DFT results

Compound, Space group, Theory, Result, observed
monoclinic I2NbO, C2, r2SCAN+rVV10 and r2SCAN, elastic constant (C11) 28.7 GPa; elastic constant (C12) 7.2 GPa; elastic constant (C13) 17.9 GPa; elastic constant (C22) 130 GPa; elastic constant (C23) 9.8 GPa; elastic constant (C33) 94.1 GPa, -
Ba2MgSb2, Cmc21, r2SCAN+rVV10 and r2SCAN, elastic constant (C44) 15.3 GPa; elastic constant (C55) 25.6 GPa; elastic constant (C66) 27.1 GPa, -
monoclinic AsBe2P3Si2, C2, r2SCAN, elastic constant (C44) 87.7 GPa; elastic constant (C55) 67.1 GPa; elastic constant (C66) 88.6 GPa; elastic constant (C15) -15.7 GPa; elastic constant (C25) 1.3 GPa; elastic constant (C35) 16.5 GPa, -
tetragonal GaO6PtTa, P4_2nm, r2SCAN, elastic constant (C11) 297 GPa; elastic constant (C12) 227 GPa; elastic constant (C13) 173 GPa; elastic constant (C33) 466 GPa; elastic constant (C44) 106 GPa; elastic constant (C66) 213 GPa, -
alpha-GaPO4, P3121, r2SCAN, elastic constant (C11) 66.4 GPa; elastic constant (C12) 22.1 GPa; elastic constant (C13) 25.4 GPa; elastic constant (C33) 105 GPa; elastic constant (C44) 37.3 GPa; elastic constant (C14) 3.9 GPa, "C11 = 66.52 GPa (single crystal, Brillouin scattering), C12 = 21.8 GPa (experiment quoted from Wallnöfer et al.), C13 = 24.87 GPa (alpha-quartz type, single crystal, 298 K), C33 = 102.13 GPa (alpha-quartz type, single crystal, 298 K), C44 = 37.66 GPa (alpha-quartz type, single crystal, 298 K)"
orthorhombic CdSb2, Pna2_1, r2SCAN+rVV10 and r2SCAN, elastic constant (C44) 24.5 GPa; elastic constant (C55) 16.6 GPa; elastic constant (C66) 16.7 GPa, -
tetragonal In2S8Zn5, I-4m2, r2SCAN, elastic constant (C11) 106 GPa; elastic constant (C12) 24.6 GPa; elastic constant (C13) 48.2 GPa; elastic constant (C33) 83.2 GPa; elastic constant (C44) 40.0 GPa; elastic constant (C66) 16.8 GPa, -
sulvanite Cu3NbTe4, -, r2SCAN+rVV10 and r2SCAN, elastic constant (C11) 71.6 GPa; elastic constant (C12) 21.3 GPa; elastic constant (C44) 25.1 GPa, -
monoclinic Cu2S2SiTe2Zn, C2, r2SCAN, elastic constant (C46) 2.7 GPa, -
orthorhombic FeGaO5Sr2, Cmc2_1, r2SCAN+U and HSE06, elastic constant (C11) 234 GPa; elastic constant (C12) 75.0 GPa; elastic constant (C13) 55.1 GPa; elastic constant (C22) 128 GPa; elastic constant (C23) 88.8 GPa; elastic constant (C33) 135 GPa, -
monoclinic KS4SiY, P2_1, r2SCAN, elastic constant (C44) 9.1 GPa; elastic constant (C55) 12.6 GPa; elastic constant (C66) 18.6 GPa; elastic constant (C15) -8.8 GPa; elastic constant (C25) 0.0 GPa; elastic constant (C35) -1.0 GPa, -
hexagonal In2S4Zn, P6_3mc, r2SCAN+rVV10 and r2SCAN, elastic constant (C11) 110 GPa; elastic constant (C12) 48.3 GPa; elastic constant (C13) 28.5 GPa; elastic constant (C33) 63.9 GPa; elastic constant (C44) 12.4 GPa, -
tetragonal As5Co5Nb4, I-4, r2SCAN, elastic constant (C11) 282 GPa; elastic constant (C12) 111 GPa; elastic constant (C13) 114 GPa; elastic constant (C33) 292 GPa; elastic constant (C44) 91.7 GPa; elastic constant (C66) 84.9 GPa, -
trigonal BaNbO6V, P3, r2SCAN, elastic constant (C15) 19.6 GPa, -
monoclinic SSe2Zn3, Cc, r2SCAN, elastic constant (C11) 120 GPa; elastic constant (C12) 48.3 GPa; elastic constant (C13) 39.9 GPa; elastic constant (C22) 120 GPa; elastic constant (C23) 40.2 GPa; elastic constant (C33) 128 GPa, -
rhombohedral BiMg2O6Zr, R3, r2SCAN and HSE06, elastic constant (C11) 261 GPa; elastic constant (C12) 111 GPa; elastic constant (C13) 78.6 GPa; elastic constant (C33) 191 GPa; elastic constant (C44) 77.0 GPa; elastic constant (C14) 2.2 GPa, -